rev-vdW-DF2 gives trigonal In5SbSe9 (P31m) a cell volume per atom of 26.5 Å3/atom.
HSE predicts that ScZrFeGe2 (C2/m) has a cell volume per atom of 16.7 Å3/atom.
PET-OMat-S (machine-learned potential) predicts that Co6PtNi (C2/m) (+1.2% uniaxial strain along [100]) has a cell volume per atom of 11.6 Å3/atom.
rev-vdW-DF2 gives monoclinic bismuth bromide (P21/c) a cell volume per atom of 35.6 Å3/atom. When BiBr3 (C2/m) is measured, the volume is 36.37 Å³/atom (diffraction).
r²SCAN+rVV10 predicts that orthorhombic C14H8Se2 (Pbca) (at 1 gigapascals) has a cell volume per atom of 10.5 Å3/atom. When C14H8Se2 (Pbca) at ambient pressure is measured, the volume is 11.95 Å³/atom (293 K, diffraction).
r²SCAN predicts that MoIrRh3Ni3 (P-4m2) has a cell volume per atom of 12.8 Å3/atom.
LAK gives cubic SrPb3Po4 (Pm-3m) a cell volume per atom of 40.8 Å3/atom.
r²SCAN+D3(BJ) gives C12H14Cl4N4O2Pt (P-1) (at 6 GPa) a cell volume per atom of 9.0 Å3/atom. Measurements on C12H14Cl4N4O2Pt (P-1) at ambient pressure find a volume of 11.25 Å³/atom (173 K, diffraction).
DFT-LDA gives trigonal InAl5P2As4 (P3m1) a cell volume per atom of 22.4 Å3/atom.
SOGGA11 predicts that orthorhombic VAsSiO (Pmma) has a cell volume per atom of 14.1 Å3/atom.
MACE-MPA-0 (machine-learned potential) predicts that trigonal Sr3Ta2TiO9 (P-3m1) has a cell volume per atom of 13.1 Å3/atom.
DFT-LDA gives monoclinic HfTa2Pt2S10 (C2/m) a cell volume per atom of 18.7 Å3/atom.
MACE-MPA-0 (machine-learned potential) gives cubic MnHg3Se4 (P-43m) (under biaxial strain of -0.5% in the (111) plane) a cell volume per atom of 29.5 Å3/atom.
GGA-PBEsol predicts that Ag2CdGeS3Te (Cm) has a cell volume per atom of 24.1 Å3/atom.
r²SCAN predicts that triclinic Al2PSb (P1) has a cell volume per atom of 24.6 Å3/atom.
Stillinger-Weber (force field) gives 2H-silicon (under biaxial strain of -1.2% in the (11-20) plane) a cell volume per atom of 19.7 Å3/atom. Experiment gives unstrained Si (Fd-3m) a volume of 20.02 Å³/atom (diffraction).
GGA-PBEsol gives Sc3Zr3MnSb2 (P-62m) (at 1 GPa) a cell volume per atom of 20.9 Å3/atom.
r²SCAN+rVV10 predicts that NbPtS2Se2 (R3m) (at 3 GPa) has a cell volume per atom of 19.1 Å3/atom.
optB88-vdW gives fluorite-type PtSn2 (under biaxial strain of -1.5% in the (111) plane) a cell volume per atom of 23.2 Å3/atom. As measured, unstrained PtSn2 (Fm-3m) has a volume of 22.25 Å³/atom (diffraction).
SevenNet-l3i5 (machine-learned potential) gives cubic YNi2 (Fd-3m) a cell volume per atom of 15.4 Å3/atom. Experimentally, YNi2 (Fd-3m) has a volume of 15.36 Å³/atom (diffraction).
optPBE-vdW predicts that orthorhombic C2N2Te (Cmce) has a cell volume per atom of 22.7 Å3/atom.
MS0 gives Ga4N3P (R3m) a cell volume per atom of 13.3 Å3/atom.
rev-vdW-DF2 predicts that tetragonal carbon tetraiodide (I-42m) has a cell volume per atom of 36.6 Å3/atom.
GGA-PBEsol predicts that tetragonal MoCo2Cu (I4/mmm) has a cell volume per atom of 11.5 Å3/atom.